Calculations on FeMoP (space group #62) (under uniaxial strain of +1% in the [001] direction) with GGA-PBEsol yield a lattice constant a of 5.833 Å, a lattice constant b of 3.623 Å, a lattice constant c of 6.726 Å, a density of 8.540 g/cm³, a mean distance to the nearest neighbour of 2.276 Å and a shortest distance from P to its first shell of neighbours of 2.199 Å.
Measurements on Cu2MgSe4Si (Pmn21) find a = 7.953, b = 6.797, c = 6.507 Å (single crystal, 293 K, single-crystal X-ray diffraction, on the paper's own axes). Measurements on unstrained Cu2MgSe4Si (orthorhombic, Pmn21) find a density of 4.676 g/cm³ (single crystal, calculated from X-ray cell). With r²SCAN, we obtain for Cu₂MgSe₄Si (space group #31) (under uniaxial strain of -1.5% in the [100] direction) a lattice constant a of 7.830 Å, a lattice constant b of 6.828 Å, a lattice constant c of 6.532 Å, a density of 4.711 g/cm³, a mean distance to the nearest neighbour of 2.354 Å and a shortest distance from Mg to its first shell of neighbours of 2.550 Å.
With GGA-PBEsol, we obtain for CdMgO₆Sn₂ (space group #146) (under uniaxial strain of +1% in the [11̄00] direction) a lattice constant a of 5.433 Å, a lattice constant c of 14.39 Å, a density of 6.413 g/cm³, a mean distance to the nearest neighbour of 2.072 Å, a shortest distance from Sn to its first shell of neighbours of 2.046 Å and a longest distance from Sn to its first shell of neighbours of 2.139 Å.
Calculations on CGeSnTa (space group #25) (pressure: 10 GPa) with GGA-PBE yield a lattice constant a of 3.151 Å, a lattice constant b of 3.659 Å, a lattice constant c of 6.342 Å, a density of 8.728 g/cm³, a mean distance to the nearest neighbour of 2.211 Å and a shortest distance from Ta to its first shell of neighbours of 2.045 Å.
With GGA-PBE, we obtain for Cd₃HgPd₃Sn (space group #6) ((100) biaxial strain, ε = -1%) a lattice constant a of 5.822 Å, a lattice constant b of 4.449 Å, a lattice constant c of 6.011 Å, a density of 10.69 g/cm³, a mean distance to the nearest neighbour of 2.780 Å and a shortest distance from Pd to its first shell of neighbours of 2.751 Å.
Calculations on Cu2Mn3NbO8 (space group P63mc) with PBE+U yield a lattice constant a of 6.094 Å and a lattice constant c of 10.01 Å.
Calculations on Al₂InO₆Sc (space group #164) (pressure: 3 GPa) with GGA-PBEsol yield a lattice constant a of 3.225 Å, a lattice constant c of 11.64 Å, a density of 4.906 g/cm³, a mean distance to the nearest neighbour of 1.915 Å, a shortest distance from In to its first shell of neighbours of 2.161 Å and a longest distance from In to its first shell of neighbours of 2.161 Å.
With GGA-PBEsol, we obtain for Sr2ZrRuO6 (space group Amm2) (at 2 GPa) a lattice constant a of 8.046 Å, a lattice constant b of 5.662 Å, a lattice constant c of 5.644 Å, a density of 5.987 g/cm³ and a mean distance to the nearest neighbour of 2.134 Å.
With GGA-PBEsol, we obtain for Al₂CoNi₂Ti (space group #38) a lattice constant a of 2.842 Å, a lattice constant b of 4.159 Å, a lattice constant c of 12.31 Å, a density of 6.348 g/cm³ and a mean distance to the nearest neighbour of 2.464 Å.
With GGA-PBEsol, we obtain for CdF₄Zn (space group #65) (under uniaxial strain of -3% in the [100] direction) a lattice constant a of 6.757 Å, a lattice constant b of 6.990 Å, a lattice constant c of 3.377 Å, a density of 5.285 g/cm³, a mean distance to the nearest neighbour of 2.049 Å and a shortest distance from F to its first shell of neighbours of 1.953 Å.
With GGA-PBEsol, we obtain for MoTa (space group #221) a lattice constant a of 3.197 Å, a density of 14.07 g/cm³ and a mean distance to the nearest neighbour of 2.769 Å.
Calculations on Ba₂O₆SnTi (space group #123) ((110) biaxial strain, ε = -1%) with GGA-PBEsol yield a lattice constant a of 4.049 Å, a lattice constant c of 7.995 Å, a density of 6.807 g/cm³, a mean distance to the nearest neighbour of 2.150 Å, a shortest distance from Ba to its first shell of neighbours of 2.802 Å and a longest distance from Ba to its first shell of neighbours of 2.889 Å.